DFT results

formula	symmetry	system	theory	calculated E_g (direct) [eV]	measured
SnMgSSe	#115	-	GW (G₀W₀@r²SCAN)	1.147	-
barium gold tin selenide (BaAu2SnSe4)	#23	-	r²SCAN0	2.390	-
Cs3TeO4F	#215	(111) plane strained biaxially by +1.5%	HSE06 hybrid DFT	5.036	-
Li3NbO4	I4/mmm	at 6 GPa	GW (G₀W₀@PBEsol)	2.853	-
AlBNP	#26	+3% biaxial strain parallel to (100), zero out-of-plane strain	r2SCAN meta-GGA	1.281	-
magnesium cadmium zinc sulfide (Mg2CdZnS4)	#160	-	B1WC	2.939	-
Mg3Zn3S4Se2	#99	-	HSE12	2.130	-
magnesium tin fluoride (MgSnF6)	#225	at 16 gigapascals	GLLB-SC	10.71	-
SnPt2S4Se2	#156	under uniaxial strain of +3% in the [1-100] direction, other dimensions fixed	optB88-vdW	0.873	-
indium gallium zinc oxide (InGaZnO4)	#160	-1% [0001] uniaxial strain	DFT-LDA	1.264	unstrained InGaZnO4 (R-3m): band gap = 3.27 eV (powder, optical gap)
iridium indium sulfide (IrInS)	#31	-	mBJ	0.936	-
thallium cadmium zinc fluoride (Tl2CdZnF6)	#123	-	DD-RSH-CAM+SOC	6.597	-
sodium calcium magnesium arsenide (Na2CaMgAs2)	#115	-	TPSSh	1.717	-
Ba2Ag5AsSe5S	#8	-	r2SCAN meta-GGA	0.628	-
Ge3HfO8	#10	-	HSE12s	3.863	-
CaCu2SiS4	I-42m	-	PBEsol+U+D4	2.584	-